Simulation summary

| Formula | Symmetry | Case | Method | Remark | Cell volume per atom [Å³/atom] | experiment |
|---|---|---|---|---|---|---|
| B6Cr2Th | Immm, #71 | - | DFT-PBEsol | - | 9.3 | volume = 9.67 Å³/atom (diffraction) |
| AlGa3In2N6 | P3m1, #156 | (11-20) plane strained biaxially by +0.8% | DFT-PBE | - | 13.1 | - |
| diamond cubic Si | Fd-3m | - | MEAM (force field) | - | 20.0 | volume = 20.02 Å³/atom (298 K, diffraction) |
| NbMo3Se8 | P-6m2 | - | GFN1-xTB (tight binding) | doubtful: it relaxed to a cell whose proportions differ from the given one's by over 8% | 19.4 | - |
| Mg2O5Zn3 | R3m, #160 | -3% [0001] uniaxial strain | SevenNet-0 (machine-learned potential) | - | 12.2 | - |
| La4Rh3 | I-43d, #220 | - | DFT-r2SCAN | - | 25.9 | volume = 25.70 Å³/atom (diffraction) |
| siderite (iron carbonate) | - | - | DFT-PBEsol | - | 9.4 | volume = 9.77 Å³/atom (diffraction) |
| CdCu2O4 | I41/amd, #141 | - | DFT (LDA) | - | 11.6 | - |
| Pt2Si3 | P63/mmc | +2.4% biaxial strain in the (0001) plane | RPBE | - | 17.0 | - |
| GeSi | Pmm2, #25 | - | GFN1-xTB (tight binding) | - | 23.1 | - |
| In2Pt3 | P63/mmc, #194 | -2.25% [0001] uniaxial strain | PET-OMAD-S (machine-learned potential) | - | 18.3 | - |
| A15 Nb3Pt | Pm-3n | -1% biaxial strain in the (001) plane | PET-OMat-S (machine-learned potential) | - | 17.3 | unstrained Nb3Pt (Pm-3n): volume = 17.13 Å³/atom (diffraction) |
| 3C-SiC | F-43m | -3% biaxial strain in the (111) plane | EDIP (force field) | - | 9.9 | unstrained SiC (F-43m): volume = 10.35 Å³/atom (diffraction) |
| CCu3Se | Amm2, #38 | - | PET-OMat-S (machine-learned potential) | - | 12.9 | - |
| Sc2AlSb3 | P-6m2 | - | DFT-PBEsol | - | 24.5 | - |
| N4Nb3Ta | P-6m2, #187 | +0.8% [11-20] uniaxial strain | PET-MAD-S 1.6 (machine-learned potential) | - | 10.7 | - |
| Ga2Sb3Tl | I-4m2, #119 | - | DFT-PBE | - | 32.8 | - |
| O4TiV | Pmn21, #31 | - | DFT-PBEsol | - | 10.9 | - |
| NiSi | P63/mmc | started as wurtzite | BLYP | - | 16.2 | NiSi (Pnma): volume = 12.09 Å³/atom (diffraction) |
| trigonal selenium | - | (0001) plane strained biaxially by -0.8% | PBE+D3(BJ) | - | 24.1 | unstrained Se (P3221): volume = 27.10 Å³/atom (diffraction) |
| CoFeMn | I4mm, #107 | - | MACE-MPA-0 (machine-learned potential) | - | 11.2 | - |
| CGe2NbPb2 | P3m1, #156 | - | DFT-PBEsol | - | 21.9 | - |
| Br2Cu3O4Sr2 | I4/mmm, #139 | - | DFT-PBEsol | - | 18.0 | volume = 18.22 Å³/atom (diffraction) |
| Hf2O9SnSr3 | P4/mmm, #123 | at 5 GPa | PET-OMat-S+D3(BJ) (machine-learned potential) | - | 13.5 | - |